Simulation summary

compound & symmetry & case & theory & remark & result & measured \\
\hline
zircon TbVO$_{4}$ & - & - & PBE0 & - & formation energy -3.19 eV per atom & - \\
SbTeI & C2/m & - & r2SCAN+rVV10 & - & lattice constant a 13.865 Å; lattice constant b 4.250 Å; lattice constant c 9.355 Å; cell angle β 129.02 degrees & a = 13.698, b = 4.229, c = 9.191 Å (monoclinic, single crystal, single-crystal XRD, on the paper's own axes) \\
Ru$_{2}$VGe & Fm$\bar{3}$m & - & MACE-MPA-0 (a learned potential that was trained on PBE), at its own relaxed structure and not DFT's & - & formation energy -0.35 eV per atom & - \\
hexagonal VSi$_{2}$ & - & - & optB88-vdW & - & lattice constant a 4.588 Å; lattice constant c 6.377 Å & a = 4.571, c = 6.372 Å \\
Nb$_{2}$AlC MAX phase & P6$_{3}$/mmc & - & BEEF-vdW & - & formation energy -0.53 eV per atom & - \\
Cr$_{2}$AlC MAX phase & P6$_{3}$/mmc & - & DFT-PBEsol & - & isotropic shear modulus 146 GPa; isotropic Young's modulus 353 GPa; isotropic Poisson's ratio 0.210; elastic constant C11 395 GPa; elastic constant C12 90.2 GPa; elastic constant C13 118 GPa & shear modulus = 121 GPa (ceramic), Young's modulus = 285 GPa (ceramic), Poisson's ratio = 0.2 \\
γ-Ni$_{31}$Si$_{12}$ & - & - & r2SCAN+D4 & - & spin moment of Ni 0.00 μB & - \\
K3YF6 & P21/c & - & PBE+D3 & - & formation energy -3.40 eV per atom & - \\
CaFeSi$_{2}$O$_{6}$ & C2/c & - & PBEsol+U & of the electrons alone, at long wavelengths, on the crystal relaxed again in that, with a U of 3.5 eV on Fe & refractive index 1.83; birefringence 0.0353 & refractive index = 1.73 (hedenbergite (clinopyroxene), at 589 nm, anisotropic crystal), size of the birefringence = 0.025 (hedenbergite, single crystal, at 589 nm, natural mineral, gamma minus alpha) \\
blue vitriol (CuSO$_{4}$·5H$_{2}$O) & - & - & MS2 & - & volume 8.7 Å³ per atom & volume = 8.72 Å³/atom (diffraction) \\
hexagonal MnAs & - & - & revTPSS & - & formation energy -0.27 eV per atom & formation enthalpy = -56.9 kJ/mol, or -0.295 eV per atom \\
zircon-type LuPO4 & I41/amd & - & BEEF-vdW & - & isotropic shear modulus 65.8 GPa; isotropic Young's modulus 170 GPa; isotropic Poisson's ratio 0.289; elastic constant C11 245 GPa; elastic constant C12 23.8 GPa; elastic constant C13 90.9 GPa & shear modulus = 73.3 GPa (Hill average of elastic constants measured by Brillouin scattering), Young's modulus = 192.1 GPa (Hill average of elastic constants measured by Brillouin scattering), Poisson's ratio = 0.31 (Hill average of elastic constants measured by Brillouin scattering), C11 = 320 GPa (Brillouin scattering), C12 = 36 GPa (Brillouin scattering), C13 = 115 GPa (Brillouin scattering) \\
LaOs2 & P63/mmc & - & DFT-PBEsol & - & lattice constant a 5.313 Å; lattice constant c 9.161 Å & a = 5.419, c = 9.083 Å (MgZn2 type (C14)) \\
FeOCl & Pmmn & - & B3LYP & it relaxed far from the starting structure; from a calculation that gave no moduli & elastic constant C11 105 GPa; elastic constant C12 39.6 GPa; elastic constant C13 0.1 GPa; elastic constant C33 0.5 GPa; elastic constant C44 0.0 GPa; elastic constant C66 42.3 GPa & - \\
YAG (Y3Al5O12) & Ia-3d & - & BLYP & - & isotropic shear modulus 102 GPa; isotropic Young's modulus 252 GPa; isotropic Poisson's ratio 0.240; elastic constant C11 290 GPa; elastic constant C12 97.1 GPa; elastic constant C13 97.1 GPa & shear modulus = 114 GPa (single crystal, 295 K, from measured single-crystal elastic constants), Young's modulus = 283.6 GPa (ceramic), Poisson's ratio = 0.25 (single crystal, 295 K, from measured single-crystal elastic constants), C11 = 333.2 GPa (garnet, single crystal, 298 K), C12 = 111 GPa (single crystal) \\
K$_{4}$Nb$_{2}$S$_{11}$ & Pca2$_{1}$ & - & BEEF-vdW & - & lattice constant a 13.562 Å; lattice constant b 7.582 Å; lattice constant c 18.501 Å & a = 13.107, b = 7.471, c = 17.966 Å (293 K, diffraction, on the paper's own axes) \\
Bi$_{3}$O$_{4}$Cl & C2/c & - & revPBE+D3 & - & volume 18.5 Å³ per atom & volume = 18.66 Å³/atom (293 K, diffraction) \\
CdI2-type HfTe$_{2}$ & - & - & r2SCAN+D4 & - & lattice constant a 3.992 Å; lattice constant c 6.844 Å & a = 3.95, c = 6.69 Å (1T) \\
Cs$_{2}$CrO$_{4}$ & Pnma & - & DFT-r2SCAN & - & formation energy -2.17 eV per atom & formation enthalpy = -1429 kJ/mol (orthorhombic) \\
kyawthuite (BiSbO$_{4}$) & - & - & DFT-r2SCAN & - & electronic permittivity 4.95 & - \\
K$_{3}$Nb$_{2}$AsSe$_{11}$ & Cc & - & revPBE & - & volume 33.2 Å³ per atom & volume = 27.76 Å³/atom (diffraction) \\
Cs$_{3}$Bi$_{2}$I$_{6}$Cl$_{3}$ & P$\bar{3}$m1 & based on the r²SCAN-rVV10 crystal structure & evGW0 & - & calculated least direct gap 3.72 eV & optical gap = 2.07 eV \\
ilmenite-type CoTiO$_{3}$ & - & - & revPBE & - & volume 10.6 Å³ per atom & volume = 10.27 Å³/atom (diffraction) \\
La$_{2}$O$_{2}$Te & I4/mmm & - & HSEsol & - & volume 21.6 Å³ per atom & volume = 22.26 Å³/atom (diffraction) \\
cubic spinel CdCr$_{2}$O$_{4}$ & - & - & revTPSS & - & spin moment of Cr 2.38 μB & - \\
Pb2NbO2(SeO3)2Cl & P21 & - & r2SCAN+rVV10, corrected for spin-orbit coupling & - & formation energy -1.56 eV per atom & - \\
BaHgSe$_{2}$ & Pmc2$_{1}$ & - & MS2 & - & lattice constant a 4.404 Å; lattice constant b 14.896 Å; lattice constant c 7.620 Å & a = 4.358, b = 14.881, c = 7.59 Å (153 K, diffraction, on the paper's own axes) \\
rhombohedral perovskite PrAlO$_{3}$ & - & - & PBE0 & - & elastic constant C33 428 GPa; elastic constant C44 128 GPa; elastic constant C66 116 GPa & - \\
CoPt3 & Pm-3m & - & DFT-r2SCAN & - & spin moment of Co 2.30 μB; spin moment of Pt 0.30 μB & ordered moment = 1.64 μB (Cu3Au type, for Co, atomically ordered), ordered moment = 0.26 μB (for Pt, polarized neutron diffraction) \\
α-BaZn$_{2}$As$_{2}$ & - & - & PBE+D3 & - & formation energy -0.69 eV per atom & - \\
ZnCr$_{2}$O$_{4}$ & Fd$\bar{3}$m & - & DFT-HSE06 & - & volume 10.3 Å³ per atom & volume = 10.32 Å³/atom (298 K, diffraction) \\
hexagonal HoMnO$_{3}$ & P6$_{3}$cm & - & LAK & - & formation energy -3.09 eV per atom & - \\